crystal	space group	system	functional	remark	volume [Å³ per atom]	measured
HfWO4	P4/mmm	(110)-plane biaxial strain: +1%	PET-MAD-S 1.6 (machine-learned potential)	-	10.5	-
Ag2CuGe	P3m1	under 5 GPa pressure	LDA	-	14.7	-
PtSn4	Ccce	-	PET-OMat-S (machine-learned potential)	-	24.8	volume = 23.39 Å³/atom (diffraction)
Mn	P4132	-	SevenNet-l3i5 (machine-learned potential)	-	10.9	Mn (I-43m): volume = 12.21 Å³/atom (298 K, diffraction)
Cd2AsCl	R-3m	-	r²SCAN	-	23.7	-
CrMnSe2	P-3m1	at 2.5 GPa	MACE-MPA-0 (machine-learned potential)	not the ground state	18.6	-
CuPt-ordered In0.5Ga0.5Sb	-	-	PET-OMat-S (machine-learned potential)	-	33.3	-
TaNbMoP3	Amm2	-	PBEsol	-	15.0	-
dicopper sulfide (Cu2S)	F-43m	-	PBEsol	-	14.0	Cu2S (P43212): volume = 15.02 Å³/atom (diffraction)
Sc5AlN6	C2/m	-	PET-MAD-S 1.6 (machine-learned potential)	-	10.8	-
Sr2AuN	Cmcm	-	LDA	-	21.9	volume = 23.61 Å³/atom (diffraction)
SnSi5Ge6	P3m1	(0001)-plane biaxial strain: -1.5%	PBEsol	-	21.8	-
Li2CdSiO4	C2/m	(001)-plane biaxial strain: +1.2%	PET-OMAD-S (machine-learned potential)	-	9.8	unstrained Li2CdSiO4 (Pnma): volume = 11.11 Å³/atom (diffraction)
Si2CGe	R3m	-1.5% [0001] uniaxial strain	PBE	-	15.3	-
In3ScO6	R3	-	PBE	-	13.0	-
LaIr2Si2	I4/mmm	-	PBE	-	17.8	volume = 17.18 Å³/atom (diffraction)
3C-carborundum	F-43m	(001)-plane biaxial strain: +0.5%	GFN1-xTB (tight binding)	-	11.3	unstrained SiC (F-43m): volume = 10.35 Å³/atom (diffraction)
ordered Sn0.5Si0.25Ge0.25S2	Pmmm	-	PBEsol	-	21.0	-
Al4SbAs3	P-43m	-	TPSS	-	24.8	-
ordered Mg0.25Cd0.25Zn0.5O	Amm2	+1.6% [010] uniaxial strain	PBEsol	-	13.6	-
RbNaHI	P4mm	+2% uniaxial strain along [001]	PBE	-	35.6	-
ordered GaP0.8As0.2	R3m	-	PET-MAD-S 1.6+D3(BJ) (machine-learned potential)	-	20.4	-
TiMoN	I-4m2	+1% uniaxial strain along [001]	PBEsol	-	11.8	-
ordered PbS0.5Se0.5	P4/mmm	(110)-plane biaxial strain: +1.2%	LDA	-	26.8	-
B4 zinc monoxide	-	+1% [1-100] uniaxial strain	SevenNet-l3i5 (machine-learned potential)	-	12.4	unstrained ZnO (P63mc): volume = 11.90 Å³/atom (293 K, diffraction)
Ta4BC	I422	-	PBEsol	-	13.0	-
InGaPAs	P3m1	-3% uniaxial strain along [0001]	PET-MAD-S 1.6 (machine-learned potential)	-	23.9	-
Cu3CS	Pmmm	-	PET-OMAD-S (machine-learned potential)	-	12.2	-
In2GaAlSb4	Cm	-	PBE	-	33.2	-
1:2 ordered perovskite barium magnesium niobium oxide	-	under 7.5 GPa pressure	PBEsol	-	12.9	Ba3MgNb2O9 (P-3m1) at ambient pressure: volume = 13.64 Å³/atom (diffraction)
Cu2NiSn	Amm2	+0.75% uniaxial strain along [100]	PBEsol	-	13.3	unstrained Cu2NiSn (Fm-3m): volume = 13.26 Å³/atom (diffraction)
zinc-blende Si0.5Ge0.5	F-43m	-	PBEsol	-	21.2	-